When LiHSe (Cc) (under uniaxial strain of +1.6% in the [001] direction, other dimensions fixed) is calculated with PBEsol (remark: without LO-TO splitting), the highest phonon wavenumber at q = 0 (without LO–TO splitting) is 2226 cm-1. We ran HSE06 on CsAu3S2 (P-3m1) (remark: doubtful: two programs disagree under PBEsol) and found that its calculated band-gap energy is 3.10 eV. When ScInO3 (R-3) is calculated with SCAN, the average electron effective mass is 0.45 m_0. When BaNiSn3 (I4mm) (-1% biaxial strain in the (001) plane) is calculated with r2SCAN, the a is 4.782 angstrom, the c is 11.06 angstrom, the crystallographic density Dx is 7.251 g/cm3, the ⟨dNN⟩ is 2.757 angstrom, the shortest Ni–neighbor distance in the first coordination shell is 2.552 angstrom and the maximum first-shell Ni–neighbour separation r_max is 2.600 angstrom. In the lab, unstrained BaNiSn3 (I4mm) shows a = 4.82 Å (single crystal, single-crystal X-ray diffraction). We ran GFN1-xTB (tight binding) on W3MoS5Se3 (P3m1) (remark: doubtful: it relaxed to a cell whose proportions differ from the given one's by over 8%) and found that its volume per atom is 17.8 Å^3/atom. We ran optB88-vdW on Mg3CdIn2Bi2 (Fmmm) (remark: doubtful: it includes the strain energy of another functional's geometry) and found that its excess enthalpy over a mechanical mixture of P4/mmm Mg2InBi and P4/mmm Cd2InBi is -6.141 meV per atom. When La2CdSi (Pmmm) is calculated with HSE06, the volume per atom is 27.7 Å^3/atom. When HfAu2Al (P63/mmc) is calculated with rev-vdW-DF2 (remark: doubtful: it includes the strain energy of another functional's geometry), the E_f is -0.51 eV atom⁻¹. When BaBiO3 (R3) is calculated with HSE06, the volume per atom is 18.1 Å^3/atom. In experiments on BaBiO3 (C2/m), the volume is 16.42 Å³/atom (diffraction). We ran PET-OMat-S (machine-learned potential) on Y4Ti4Sn3Ge (I4mm) and found that its E_f is -0.58 eV atom⁻¹. We ran HSE06 on Sn7S2Se2Te3 (R-3m) and found that its calculated band-gap energy is 0.00 eV. When tetrataenite (NiFe) (under biaxial strain of +1% in the (110) plane) is calculated with PBEsol, the net magnetic moment μ is 1.60 μB per atom. Measurements on unstrained NiFe (alloy, Fm-3m) find a saturation moment per atom of 1.64 μB (magnetic induction).